tetragonal europium(II) chloride fluoride [P4/nmm, #129] | r2SCAN | E_f: -3.50 eV/atom
monoclinic yttrium titanium oxide Y2Ti4O11 [C2/c, #15] | r2SCAN | E_f: -3.54 eV/atom
CdI2-type vanadium(II) iodide | r²SCAN+U+rVV10 | E_f: -0.77 eV/atom [experimental value: formation enthalpy = -251.5 kJ/mol (298 K)]
Al2Ge2O7 [P21/c] | r2SCAN | E_f: -2.43 eV/atom
monoclinic MgTeO4 [P2/c, #13] | r2SCAN | E_f: -1.77 eV/atom
BaMgO2 [P3121] | r2SCAN | E_f: -2.81 eV/atom
tetragonal strontium iron aluminum oxide Sr2FeAlO6 [P4/mmm, #123] | r²SCAN+U | E_f: -2.60 eV/atom
trigonal silver zinc rhodium fluoride AgZnRhF6 [P-31c, #163] | r2SCAN | E_f: -1.92 eV/atom
rhombohedral Ag2Cr3SbS8 [R-3m, #166] | r2SCAN | E_f: -0.70 eV/atom
orthorhombic yttrium molybdenum oxide Y2MoO5 [Pnma, #62] | r²SCAN+U | E_f: -3.24 eV/atom
orthorhombic scandium indium selenide ScInSe3 [Cmc21, #36] | r²SCAN+rVV10 | E_f: -1.26 eV/atom
monoclinic calcium magnesium molybdenum oxide Ca2MgMoO6 [P21/c, #14] | r2SCAN | E_f: -2.89 eV/atom
orthorhombic lithium gold sulfide Li3AuS2 [Ibam, #72] | r2SCAN | E_f: -1.17 eV/atom
monoclinic Sn3Se2S2 [C2/m, #12] | r²SCAN+rVV10 | E_f: -0.45 eV/atom
CuInGeS4 [I-4] | r2SCAN | E_f: -0.55 eV/atom
rhombohedral barium hexafluoropalladate(IV) [R-3m, #166] | r2SCAN | E_f: -2.61 eV/atom
monoclinic praseodymium orthotantalate [P21/c, #14] | r2SCAN | E_f: -3.46 eV/atom
Li9NS3 [Pm-3m] | r2SCAN | E_f: -1.18 eV/atom
rhombohedral lanthanum cobalt oxide [R-3c, #167] | r²SCAN+U | E_f: -2.55 eV/atom [experimental value: formation enthalpy = -1232 kJ/mol (powder, 298.15 K, acid solution calorimetry)]
rhombohedral calcium ruthenium fluoride CaRuF6 [R-3, #148] | r2SCAN | E_f: -2.84 eV/atom
W2MoTe6 [P3m1] | r²SCAN+rVV10 | E_f: -0.15 eV/atom
tetragonal hafnium(IV) fluoride | r2SCAN | E_f: -4.08 eV/atom [experimental value: HfF4 (C2/c): formation enthalpy = -1932 kJ/mol]
Y2(CO3)3 [I213] | r2SCAN | E_f: -2.43 eV/atom
cerussite (PbCO3) [Pnma] | r2SCAN | E_f: -1.49 eV/atom [experimental value: formation enthalpy = -699.2 kJ/mol (cerussite, 298.15 K)]